Within HSE06, tetragonal Ta₃Nb₄ (I4/mmm, no. 139) is found to have a volume per atom of 17.9 A^3/atom.
Within r2SCAN, tetragonal Ni₈Cd (I4/mmm, no. 139) is found to have a volume per atom of 11.4 A^3/atom.
rhombohedral Sc₄SeS₂ (R3̄m, no. 166) was studied in SevenNet-0 (machine-learned potential), where its volume per atom equals 20.7 A^3/atom.
Experimentally, C4H4O2 (P-1) has a volume of 10.77 Å³/atom (226 K, diffraction). triclinic C₄H₄O₂ (P1̄, no. 2) was studied in r²SCAN+D3(BJ), where its volume per atom equals 9.8 A^3/atom.